Simulation summary

| Formula | Symmetry | Case | Method | Remark | Result | experiment |
|---|---|---|---|---|---|---|
| rock-salt PbTe | - | +3.6% strain along the [111] axis, no transverse cell relaxation | DD-RSH-CAM | - | theoretical lowest direct band-gap energy E_dir 1.071 eV | unstrained PbTe (rocksalt, Fm-3m): smallest direct gap 0.32 eV (300 K, direct) |
| Bi2Se2Te | R3m | - | PBEsol+D3(BJ) | doubtful: the gap is so narrow that the bands may be crossed or inverted | theoretical lowest direct band-gap energy E_dir 0.064 eV | Bi2Se2Te (alloy, R-3m): band gap 0.25 eV (ARPES at 10-80 K) |
| zinc-blende AlP | F-43m | -2.4% biaxial strain in the (111) plane | PBEsol | - | theoretical lowest direct band-gap energy E_dir 3.123 eV | unstrained AlP (F-43m): smallest direct gap 3.6 eV (298 K, at zone centre) |
| CaZn4Se4Te | Imm2 | sheared by +1.5% between the [100] and [010] axes | DD-r²SCANH+SOC | - | theoretical lowest direct band-gap energy E_dir 2.257 eV | - |
| AgCuCdGeS4 | I-4 | constrained to the AgCuCdSiS4 lattice | HISS+SOC | - | theoretical lowest direct band-gap energy E_dir 2.113 eV | - |
| Li2InBr3 | P-4m2 | pressure: 4 GPa | LDA | - | theoretical lowest direct band-gap energy E_dir 2.832 eV | - |
| Ca2LaTaSe6 | R-3 | - | TPSSh | - | theoretical lowest direct band-gap energy E_dir 1.304 eV | - |
| Al4P2AsSb | Amm2 | +1.5% (001) biaxial strain | r2SCAN | - | theoretical lowest direct band-gap energy E_dir 0.990 eV | - |
| C5H3ClN2O2 | P1 | - | r²SCAN+D3(BJ) | - | theoretical lowest direct band-gap energy E_dir 3.038 eV | - |
| SrAl2S4 | I422 | (110)-plane biaxial strain: +1.6%, cell clamped out of plane | HSE06 | - | theoretical lowest direct band-gap energy E_dir 4.917 eV; ΔE vs. the undeformed cell 3.958 meV/atom; average in-plane stress (tensile positive) 1.616 GPa | - |
| AgAlSiS4 | I-4 | - | HSE06 | - | theoretical lowest direct band-gap energy E_dir 4.174 eV | - |
| RbYS2 | P63/mmc | (10-10)-plane biaxial strain: +2.25%, cell clamped out of plane | HSE06 | - | theoretical lowest direct band-gap energy E_dir 4.073 eV; ΔE vs. the undeformed cell 8.727 meV/atom; average in-plane stress (tensile positive) 2.158 GPa | - |